Computed values

According to PBEsol, Nb2TiTa2C5 (space group R3m) (at 8 GPa) has a cell volume per atom of 10.5 A^3/atom. According to SevenNet-l3i5+D3(BJ) (machine-learned potential), hafnium oxide (space group Pca2₁) has a cell volume per atom of 11.1 A^3/atom. As measured, HfO2 (P21/c) has a volume of 11.53 Å³/atom (diffraction). At the HSE06 level, potassium fluoroselenite (space group P2₁/m) shows a calculated direct band gap of 4.807 eV. At the r2SCAN level, Pd8SbP2 (space group C2/m) (-1.5% biaxial strain in the (100) plane) shows an electronic DOS in a window of about ±0.4 eV centered on the Fermi energy of 0.349 states/eV per atom, a strain energy per atom of 5.597 meV/atom and an average in-plane stress (σ_xx + σ_yy)/2 (tensile > 0) of -4.038 GPa. According to PBEsol, KNa₂AgO₂ (space group I4/mmm) (remark: without LO-TO splitting) has a highest-frequency Γ mode without LO–TO splitting of 534 1/cm. According to HSE06, La₄Al₂O (space group I4/mmm) has a bulk modulus B_0 of 56 GPa. According to MS-PBEl, LuCo (space group R-3m) has a cell volume per atom of 18.8 A^3/atom. According to LDA, ZnCN2 (space group P63/mmc) has a cell volume per atom of 10.1 A^3/atom. Experimentally, ZnCN2 (I-42d) has a volume of 13.16 Å³/atom (293 K, diffraction). According to LDA, TaZnGa₂ (space group P4/mmm) (remark: doubtful) has a ⟨v_F⟩ of 6.040 10⁵ m/s. According to LDA, PbTi₂HfO₆ (space group Fm-3m) (8 GPa) (remark: doubtful) has an electronic DOS in a window of about ±0.2 eV centered on the Fermi energy of 0.540 states/eV per atom and a largest single-site spin moment (m_max) of 0.000 μB. According to GFN1-xTB (tight binding), ordered Si₀.₅Ge₀.₅ (space group I-4) has a single-crystal elastic constant C44 of 49.35 GPa, a Poisson's ratio (Voigt–Reuss–Hill average) of 0.278, an empirical Vickers hardness estimate of 6.095 GPa, a polycrystalline longitudinal elastic wave velocity v_l of 6.022 km s⁻¹, a polycrystalline transverse sound velocity of 3.339 km s⁻¹ and an elastic-constant Debye temperature T_D of 388.8 K. According to PBEsol, ordered AgScTe₁.₅Se₀.₅ (space group Pc) (remark: doubtful: two programs disagree under PBEsol) has a harmonic mean of the directional hole effective masses of 1.657 mₑ.